Computed values

Within DFT-PBEsol, the zinc germanide ZnGe2 (Fm-3m, cubic) (remark: without LO-TO splitting) is found to have a top zone-centre optical mode of 157 cm^-1.

Cu2MgSiO4 (C2/m) was studied in DFT-PBEsol, where its elastic Debye temperature θD equals 590.2 K.

NaLiSeO4 (I-4, tetragonal) was studied in DFT-PBEsol, where its bulk modulus equals 32 GPa.

Ba3Lu4O9 (R32) (+3.6% shear strain between [11-20] and [1-100]) was studied in DFT-HSE06, where its theoretical energy band gap equals 4.70 eV. Measurements on unstrained Ba3Lu4O9 (R3) find a band gap of 5.64 eV (powder, diffuse reflectance).

the lanthanum aluminum oxide La3AlO (Pm-3m, cubic) was studied in mBEEF, where its density of states within about 0.2 eV of the Fermi energy equals 0.623 states/eV per atom.

the nickel magnesium germanide NiMgGe (P4/nmm, tetragonal) was studied in DFT-PBEsol, where its average volume per atom equals 15.5 Å3/atom. In the lab, NiMgGe (Pnma) shows a volume of 15.25 Å³/atom (293 K, diffraction).

Within DFT-PBEsol, intermetallic Ti3MoCuNi (I4/mmm, tetragonal) (biaxially strained by +2% in the (110) plane, cell otherwise fixed) is found to have a frequency of the lowest Γ-point optical mode (negative values denote imaginary frequencies) of -41.54 cm^-1.

Sr2TeF2 (I4/mmm) was studied in DFT-r2SCAN, where its hole eff. mass (directional harmonic avg.) equals 0.640 m_0.

Within WC, HfCuSi2 (P4/nmm) (+2.4% biaxial strain in the (001) plane) is found to have a theoretical energy band gap of 0.00 eV.

Cd3HgSe2Te2 (P3m1, trigonal) was studied in DFT-PBEsol, where its G_Hill equals 13.93 GPa, its aggregate Young's modulus Y (VRH) equals 37.95 GPa, its elastic tensor component C11 equals 65.89 GPa, its elastic tensor component C12 equals 38.83 GPa, its elastic tensor component C13 equals 31.99 GPa and its elastic tensor component C33 equals 75.17 GPa.

Within AFQMC, Al2SeSCl2 (Pm, monoclinic) is found to have a cohesive energy (E_coh) of 4.056 eV/atom.

Within r2SCAN+SOC, NbZrCN (R3m) (on the lattice of VZrCN) is found to have a theoretical energy band gap of 0.00 eV.

KGaGeS4 (I-4, tetragonal) was studied in PET-OMAD-S+D3(BJ) (machine-learned potential), where its average volume per atom equals 23.8 Å3/atom.

Within mBEEF, Sc2SbSe (R3m, rhombohedral) (lattice fixed to that of Sc2SbTe) is found to have a density of states within about 0.2 eV of the Fermi energy of 0.743 states/eV per atom and an average band velocity magnitude at EF of 2.574 10⁵ m/s.

the magnesium yttrium nitride MgY3N (Pm-3m, cubic) (lattice fixed to that of MgSc3N) was studied in DFT (LDA), where its density of states within about 0.2 eV of the Fermi energy equals 0.743 states/eV per atom.

Within r2SCAN+rVV10, Ti2Rh2Co3Ni (Fmmm) is found to have a density of states within about 0.4 eV of the Fermi energy of 0.998 states/eV per atom and a mixing energy relative to TiRhCo2 and TiRhNi2 in the P4/mmm structure of 6.92 meV per atom.

Within PET-OMAD-S (machine-learned potential), L12 TaRh3 (-2.4% strain applied along the [001] axis) is found to have an average volume per atom of 14.1 Å3/atom. In experiments on unstrained TaRh3 (Pm-3m), the volume is 14.38 Å³/atom (diffraction).

CdInAlSe3Te (P1, triclinic) ([100] axis strained by +3.6%, remaining dimensions unchanged) was studied in DFT-r2SCAN, where its frequency of the lowest Γ-point optical mode (negative values denote imaginary frequencies) equals 55.16 cm^-1, its mean high-frequency relative permittivity equals 6.391 and its static refractive index n(0) averaged over directions equals 2.528.

Within DFT-r2SCAN, Cu2HgSnSeSTe2 (P1, triclinic) is found to have a density of 6.381 g/cc, a mean nearest-neighbor separation of 2.449 Å, a length of lattice vector a of 5.984 Å, a cell length b of 5.987 Å, a unit-cell parameter c of 7.218 Å and an avg. distance from Se to its 4 NNs of 2.546 Å.

Within r2SCAN+SOC, the lanthanum titanium indium carbide LaTi2InC (P4/mmm, tetragonal) is found to have a total magnetic moment per atom of 0.34 μ_B/atom.

Within DFT-PBEsol, Hf2PdAg (P4/mmm) is found to have a formation energy of -0.28 eV/atom.

Within MACE-MPA-0 (machine-learned potential), the zirconium tantalum niobium nitride ZrTaNb2N4 (P3m1, trigonal) is found to have an elastic tensor component C44 of 156.8 GPa, a Voigt-Reuss-Hill Poisson ratio ν_VRH of 0.277, a polycrystalline longitudinal elastic wave velocity vl of 7.590 km/s, a transverse acoustic velocity vT in polycrystalline form of 4.213 km/s and an elastic Debye temperature θD of 626.0 K.

intermetallic ScNiAl2 (Cmcm, orthorhombic) was studied in PET-OMat-S (machine-learned potential), where its average volume per atom equals 16.0 Å3/atom.

Within r2SCAN+rVV10, the potassium rubidium telluride KRbTe (F-43m, cubic) is found to have an average volume per atom of 48.0 Å3/atom.

the potassium sodium gold telluride KNaAu2Te2 (Amm2, orthorhombic) was studied in r2SCAN+D3(BJ), where its theoretical lowest direct band-gap energy E_dir equals 2.052 eV.

the calcium yttrium telluride CaY2Te3 (P-3m1, trigonal) was studied in r2SCAN+rVV10, where its formation energy equals -1.69 eV/atom.

intermetallic IrPtCuAl (Pmmm, orthorhombic) was studied in DFT-r2SCAN, where its density equals 14.79 g/cc, its mean nearest-neighbor separation equals 2.588 Å, its length of lattice vector a equals 3.056 Å, its cell length b equals 4.177 Å, its unit-cell parameter c equals 4.203 Å and its ⟨d⟩ from the Ir site to its 12 NNs equals 2.716 Å.

intermetallic SrZn2In (F-43m, cubic) was studied in vdW-DF3-opt2, where its density of states within about 0.2 eV of the Fermi energy equals 0.359 states/eV per atom.

Within rVV10, intermetallic Co2Al5 (C2/m, monoclinic) is found to have an average volume per atom of 13.4 Å3/atom. In the lab, Co2Al5 (P63/mmc) shows a volume of 13.67 Å³/atom (diffraction).

Within PET-OMAD-S (machine-learned potential), intermetallic VPd2Cu (P4/mmm, tetragonal) is found to have a frequency of the lowest Γ-point optical mode (negative values denote imaginary frequencies) of 113.0 cm^-1.

Ge3Si11 (R3m) (+2.4% uniaxial strain along [1-100]) was studied in GFN1-xTB (tight binding), where its average volume per atom equals 22.7 Å3/atom.

Within TM, the hafnium aluminum boride Hf2AlB6 (P6/mmm, hexagonal) is found to have a formation energy of -0.72 eV/atom.